DFT results

Task: estimate the PBEsol result for the (100) facet of InMg₂NaSe₄ in I-42m (15.6 Å thick film).
Answer: γ_surf 0.59 J/m^2

Task: estimate the PBEsol result for As₃Cs₂Na₈PRb₂ in Fmm2.
Answer: formation energy from the elements -0.34 eV/atom

Task: estimate the r2SCAN result for the (110) facet of Ru₃V₂Zr in P4/mmm (6.3 Å thick film).
Answer: work function Φ 4.45 eV

Q: What does HSE06 give for the (11-20) facet of CdCl₆CsSc in P312 (13.3 Å thick film)?
A: The calculated band gap is 4.92 eV.

Task: estimate the MACE-MPA-0 (machine-learned potential) result for the (100) facet of orthorhombic ruthenium diboride (4.3 Å thick film).
Answer: γ_surf 2.41 J/m^2

Task: estimate the HSE06 result for a neutral O vacancy (site 1 of 2) in LiBC2O4F2 in Cmcm (40-atom cell).
Answer: calculated widest band gap in the vicinity of the Fermi level 3.616 eV and calculated energy gap between occupied and unoccupied states 3.616 eV

Task: estimate the MS1 result for the (11-20) facet of Cl₆InRbSn in P312 (10.6 Å thick film) (remark: doubtful: it includes the strain energy of another functional's geometry).
Answer: γ_surf 0.09 J/m^2

Q: What does SCAN give for the (001) surface of IrSb2 in P21/c (9.1 Å film)?
A: The calculated band gap is 0.00 eV.
When bulk IrSb2 (P21/c) is measured, the band gap is 0.98 eV (polycrystal, from high-temperature transport measurements).